Simulation summary

We ran LDA+SOC on InGa2P2As (P3m1) (at 6 GPa) and found that its theoretical band gap is 0.3 eV.
When wurtzite carborundum (+0.8% (10-10) biaxial strain) is calculated with PBE, the mean electron effective mass is 0.36 electron masses. When unstrained SiC (phase not stated) is measured, the electron mass is 0.6 m_e (mean value).
We ran SevenNet-0 (machine-learned potential) on Cu3In2AlO6 (C2/m) and found that its formation energy is -1.5 eV per atom.
When La2YAl3O9 (P-3m1) (+0.8% strain applied along the [11-20] axis) is calculated with PBE, the mean electron effective mass is 0.55 electron masses.
We ran MACE-MPA-0 (machine-learned potential) on GeCSi2O8 (C2) and found that its volume is 13 Å³ per atom.
When Mg5ZnO6 (Cmmm) (+1% (001) biaxial strain) is calculated with rigid-ion Morse (force field), the energy relative to the unstrained cell is 1.847 meV/atom and the mean in-plane stress, positive in tension is 3.047 GPa.
We ran LDA on BaBiO2Cl (Cmcm) and found that its density is 6.728 g/cm³, its mean distance to the nearest neighbour is 2.470 Å, its lattice constant a is 5.782 Å, its lattice constant b is 12.55 Å, its lattice constant c is 5.628 Å and its mean distance from the Ba site to its 4 nearest neighbours is 2.590 Å. As measured, it has a = 5.88, b = 12.945, c = 5.677 Å (single crystal, single-crystal X-ray diffraction, on the paper's own axes).
When CdI2-type magnesium diiodide (+1.6% (0001) biaxial strain) is calculated with r²SCAN+D3(BJ), the strain normal to the (0001) plane is -0.918 %.
When Pb3Sn2ZnS6 (P4mm) (at 0.5 GPa) is calculated with LDA, the volume is 23 Å³ per atom.
When HfMoO4 (P21) is calculated with LDA, the density of states within about 0.4 eV of the Fermi level is 0.370 states/eV per atom.
We ran HSE06@PBE on In4Ga2P3As3 (Cm) (-1% (001) biaxial strain) and found that its theoretical band gap is 1.0 eV.
We ran WC on a two-dimensional (2D) nanosheet of CoNiBr4 (biaxial strain ε∥ = +1.5%) and found that its net magnetic moment is 0.8 μB per atom.